Simulation summary

Hg4S3Te in Cm was studied in PBE, where its bulk modulus equals 42 GPa. Within PET-OMat-S (machine-learned potential), face-centered cubic titanium is found to have a bulk modulus of 85 GPa. When Ti (P63/mmc) is measured, the bulk modulus is 105.1 GPa (isothermal). cubic NiPSc in F-43m was studied in LDA, where its bulk modulus equals 165 GPa. Within SevenNet-0 (machine-learned potential), monoclinic CuMgO2 in Pm is found to have a bulk modulus of 99 GPa. Within SevenNet-0 (machine-learned potential), monoclinic Co3CuNi4 in P2/m is found to have a bulk modulus of 188 GPa. Within r2SCAN, zinc-blende gallium monoarsenide is found to have a bulk modulus of 73 GPa. When it is measured, the bulk modulus is 78.4 GPa (zincblende). Within SevenNet-l3i5 (machine-learned potential), monoclinic HfMoO8Ru2 in P2/m is found to have a bulk modulus of 197 GPa. Within PBEsol, AlN in Fm-3m is found to have a bulk modulus of 263 GPa. In experiments on it, the bulk modulus is 295 GPa (powder, diamond anvil cell equation of state). Y6ScInN8 in P2/m was studied in PET-MAD-S 1.6 (machine-learned potential), where its bulk modulus equals 156 GPa. hexagonal Al3C3La in P63/mmc was studied in PET-MAD-S 1.6 (machine-learned potential), where its bulk modulus equals 139 GPa. Within PET-OMat-S+D3(BJ) (machine-learned potential), pyrite-type SnO2 in Pa-3 is found to have a bulk modulus of 200 GPa. In experiments on it, the bulk modulus is 252 GPa (powder, multi-anvil X-ray diffraction). Within PBE, tetragonal zirconium silicon telluride in P4/nmm is found to have a bulk modulus of 37 GPa. As measured, it has a bulk modulus of 40.9 GPa (single crystal, high-pressure single-crystal X-ray diffraction). trigonal Pb2S3Sn in P-3m1 was studied in PBEsol, where its bulk modulus equals 61 GPa. Within PBEsol, orthorhombic titanium(IV) oxide in Pbcn (on the lattice of GeO2) is found to have a bulk modulus of 312 GPa. Experimentally, unstrained TiO2 (Pbcn) has a bulk modulus of 258 GPa (powder). Within SevenNet-0 (machine-learned potential), Pb2HfTiO6 in P4mm is found to have a bulk modulus of 100 GPa. Sn2GeSiO8 in Cmmm was studied in MACE-MPA-0 (machine-learned potential), where its bulk modulus equals 206 GPa. Within PET-OMat-S (machine-learned potential), hexagonal Ge3N8Sn3 in P-6 is found to have a bulk modulus of 93 GPa. Within PET-OMat-S (machine-learned potential), rhombohedral CoNiSi3V in R3m is found to have a bulk modulus of 160 GPa. tetragonal CuSi2 in I4/mcm was studied in PET-OMat-S (machine-learned potential), where its bulk modulus equals 105 GPa. Within PET-OMat-S (machine-learned potential), orthorhombic Fe2NiPd in Pmm2 is found to have a bulk modulus of 151 GPa. cubic diindium monoxide in Pn-3m was studied in CHGNet 0.3.0 (machine-learned potential), where its bulk modulus equals 45 GPa. PdCoSi4 in P4/mmm was studied in SevenNet-l3i5 (machine-learned potential) (remark: doubtful: it relaxed to a cell whose proportions differ from the given one's by over 8%), where its bulk modulus equals 148 GPa. tetragonal Co2DyGeSn in I4mm was studied in PET-OMat-S (machine-learned potential), where its bulk modulus equals 108 GPa. Within CHGNet 0.3.0 (machine-learned potential), rhombohedral CrFe3O6 in R3 is found to have a bulk modulus of 135 GPa.